In2GaAs2Sb (No. 44), (001) biaxial strain, ε = +0.75%
functional: DFT-PBE
volume: 30.0 Å³/atom

Ga2B3N3As2 (No. 8)
functional: DFT-PBE
volume: 11.3 Å³/atom

S (P3221), at 1 GPa
functional: PBE+D3(BJ)
volume: 21.9 Å³/atom
experiment: S (Fddd) at ambient pressure: volume = 25.52 Å³/atom (diffraction)

MoW6Co (No. 187)
functional: MACE-MPA-0 (machine-learned potential)
volume: 15.6 Å³/atom